Computed values

Li2InRhO4 (space group P2/m) by optB88-vdW → atomic volume 10 Å³/atom
Fr2KScI6 (space group Fm-3m) by r2SCAN → atomic volume 48 Å³/atom
W2SiGe (space group P2/m) by HSE06 → N(E) within ~0.2 eV of EF 0.505 states/eV per atom, ⟨vF⟩ 7.912 10⁵ m/s, Hill-averaged shear modulus GH 76.95 GPa, Hill-averaged Young's modulus 207.1 GPa, Voigt-Reuss-Hill Poisson ratio ν_VRH 0.345, longitudinal sound speed in the polycrystalline material 4.987 km/s
MgHfIrZn (space group F-43m) by r2SCAN → N(E) within ~0.2 eV of EF 0.511 states/eV per atom, ⟨vF⟩ 5.210 10⁵ m/s, Drude plasma energy ħω_p averaged over directions 4.831 eV, direction-averaged ρλ 11.44 10⁻¹⁶ Ω m²
chalcopyrite AgGaSe2 (space group I-42d) by HSE06 (remark: without LO-TO splitting) → highest Γ-point phonon frequency 241 cm⁻¹ [experiment: highest zone-centre phonon 252 cm⁻¹ (by infrared spectroscopy)]
Mg2Zn3O5 (space group R3m) by r2SCAN → ΔEf -2.1 eV atom⁻¹
CuZn2AlTe4 (space group I-42m) by DD-PBE0 → theoretical Eg (direct) 1.939 eV
NbW4TiC6 (space group P-6m2) by r2SCAN → ΔEf -0.2 eV atom⁻¹
TaMoB2 (space group Amm2) by PBEsol+DMFT → maximum PM-phase persistent d-shell moment 0.090 μ_B, largest instantaneous d-shell magnetic moment 1.705 μ_B, quasiparticle mass renormalisation 1.044
Mg4ZnO5 (space group I4/m), (100) biaxial strain, ε = +1% by LDA → atomic volume 9 Å³/atom
Sb6S2Se2Te5 (space group C2/m) by rVV10 (remark: without LO-TO splitting) → highest Γ-point phonon frequency 225 cm⁻¹
SrCdO2 (space group Pnma) by HSE06 → theoretical band gap 2.0 eV
α-BFO, (0001) biaxial strain, ε = -2% by MACE-MPA-0 (machine-learned potential) → strain energy per atom 9.555 meV per atom, ⟨σ∥⟩ (tension positive) -5.877 GPa
W3TaSe4Te4 (space group Pmm2) by r²SCAN+rVV10 → atomic volume 24 Å³/atom
rubidium chloride (RbCl) (space group R3m) by WC → theoretical band gap 4.8 eV [experiment: RbCl (rocksalt, Fm-3m): band gap 8.2 eV (80 K, direct, Γ15(3/2)-Γ1 interband threshold, optical absorption)]
MgGeS2 (space group P6_3mc) by LDA (VWN) → theoretical band gap 1.3 eV
ScAl3N4 (space group P3m1) by HSE06 → theoretical Eg (direct) 4.232 eV
CaF2-type nickel disilicide, (110) biaxial strain, ε = -0.75% by HISS → N(E) within ~0.2 eV of EF 0.218 states/eV per atom, ⟨vF⟩ 7.684 10⁵ m/s, strain energy per atom 0.266 meV per atom, ⟨σ∥⟩ (tension positive) -1.409 GPa
Hg4Se3Te (space group R3m), +2.4% biaxial strain in the (11-20) plane, other dimensions held by PET-MAD-S 1.6 (machine-learned potential) → min. optical phonon freq. at Γ (imag. as negative) 17.95 cm⁻¹
Sn2Cd3S2Te3 (space group R-3m) by PBEsol (remark: without LO-TO splitting) → highest Γ-point phonon frequency 197 cm⁻¹
NiAuBi3 (space group P2_1/m), applied [010]–[001] shear of +2.25% by MACE-MPA-0 (machine-learned potential) (remark: without LO-TO splitting) → highest Γ-point phonon frequency 174 cm⁻¹
In6P5N (space group C222) by PET-MAD-S 1.6 (machine-learned potential) → elastic Debye temperature θD 300.7 K
La2Ag3Si (space group Pmm2) by HSE06 → atomic volume 25 Å³/atom
Sr2TiNbO6 (space group I4/m), under uniaxial strain of +2% in the [110] direction by vdW-DF2 → N(E) within ~0.2 eV of EF 0.232 states/eV per atom